Computed values

CoPt<sub>2</sub>Ni (P2/m) ((001) plane strained biaxially by +1.2%) was studied in EAM (force field), where its volume per atom equals 12.9 A^3/atom.
Within r²SCAN+D3(BJ)-ATM, ordered In<sub>2</sub>Se<sub>0.5</sub>S<sub>2.5</sub> (Cm) is found to have an enthalpy of formation of -0.79 eV/atom.
Within HSEsol, Ta<sub>2</sub>PtCu<sub>3</sub> (R-3m) (in the unit cell of Ta<sub>2</sub>PtAl<sub>3</sub>) is found to have a D(E) averaged from about 0.2 eV below to about 0.2 eV above E<sub>F</sub> of 0.625 states/eV per atom.
Within MS-B86bl, WRuIr<sub>2</sub> (P4/mmm) is found to have an enthalpy of formation of -0.30 eV/atom.
Within r²SCAN, CuAlSn<sub>2</sub>O<sub>6</sub> (R3) is found to have a lowest optical phonon frequency at Γ (imaginary shown as negative) of 96.74 cm^-1.
Heusler YAu2In (Fm-3m) was studied in SevenNet-l3i5 (machine-learned potential), where its lowest optical phonon frequency at Γ (imaginary shown as negative) equals 51.31 cm^-1.
Hf<sub>2</sub>Pd<sub>3</sub>Ag (P4mm) ([001] axis strained uniaxially by +1%) was studied in HSE, where its volume per atom equals 17.4 A^3/atom.
Within GGA-PBEsol, Sc<sub>5</sub>GaN<sub>6</sub> (P2/m) (remark: without LO-TO splitting) is found to have a highest-frequency Γ mode without LO–TO splitting of 659 cm^-1.
Within PET-MAD-S 1.6 (machine-learned potential), Zn<sub>2</sub>GeSiSbP<sub>3</sub> (P1) is found to have a volume per atom of 21.3 A^3/atom.
Within TM, BaAu<sub>2</sub>Sn<sub>2</sub> (P2<sub>1</sub>/m) is found to have a volume per atom of 25.5 A^3/atom. In experiments on BaAu2Sn2 (P4/nmm), the volume is 25.76 Å³/atom (273 K, diffraction).
TaVGe (Fmmm) was studied in r²SCAN, where its volume per atom equals 15.6 A^3/atom.
Within GGA-PBEsol, Ba<sub>2</sub>SrSO<sub>6</sub> (Fm-3m) (pressure: 1.5 GPa) is found to have a volume per atom of 13.3 A^3/atom.
BaTaRuAs<sub>2</sub> (I-4m2) was studied in SevenNet-0 (machine-learned potential) (remark: without LO-TO splitting), where its highest-frequency Γ mode without LO–TO splitting equals 187 cm^-1.
Within PET-OMAD-S (machine-learned potential), BeCdPb<sub>2</sub>P<sub>4</sub> (I-4) is found to have a volume per atom of 23.3 A^3/atom.
TlI (P2<sub>1</sub>/m) was studied in rVV10, where its theoretical E<sub>g</sub> equals 1.90 eV. As measured, TlI (Cmcm) has a band gap of 2.87 eV (single crystal, 2 K, polarised reflectance).
Within HLE16, Sr<sub>2</sub>BaPbTe<sub>4</sub> (P2/m) is found to have a directionally averaged hole effective mass (harmonic mean) of 0.980 m₀.
Within HSE, Zr2AgAl (P4/mmm) (+1.5% uniaxial strain along [110], other dimensions held) is found to have an average band velocity magnitude at E<sub>F</sub> of 4.114 10⁵ m/s, a ΔE vs. the undeformed cell of 2.156 meV per atom and a longitudinal stress in uniaxial tension (+) or compression (−) of 2.358 GPa.
Within SCAN, VTiSi (P4/nmm) is found to have a D(E) averaged from about 0.2 eV below to about 0.2 eV above E<sub>F</sub> of 0.724 states/eV per atom.
Within r²SCAN+D3(BJ), Sn<sub>3</sub>ZnO<sub>4</sub> (Amm2) is found to have a directionally averaged hole effective mass (harmonic mean) of 0.710 m₀.
Within Stillinger-Weber (force field), Cd<sub>3</sub>S<sub>2</sub>Te (Imm2) is found to have a volume per atom of 27.6 A^3/atom.
Within LDA, MgSnPAs (I212121) is found to have a directionally averaged hole effective mass (harmonic mean) of 0.200 m₀.
Within LDA, MnZn3Te4 (P-42m) (+1.6% biaxial strain in the (110) plane) is found to have a theoretical E<sub>g</sub> of 0.98 eV.
ScRh<sub>3</sub> (Pm-3m) was studied in r²SCAN, where its D(E) averaged from about 0.2 eV below to about 0.2 eV above E<sub>F</sub> equals 0.850 states/eV per atom, its average band velocity magnitude at E<sub>F</sub> equals 4.257 10⁵ m/s, its orientationally averaged unscreened plasma frequency equals 5.941 eV and its bulk resistivity × MFP, directional mean equals 7.371 10⁻¹⁶ Ω m².
IrPd<sub>2</sub>Al<sub>4</sub> (Cmmm) was studied in r²SCAN+SOC, where its D(E) averaged from about 0.2 eV below to about 0.2 eV above E<sub>F</sub> equals 0.281 states/eV per atom.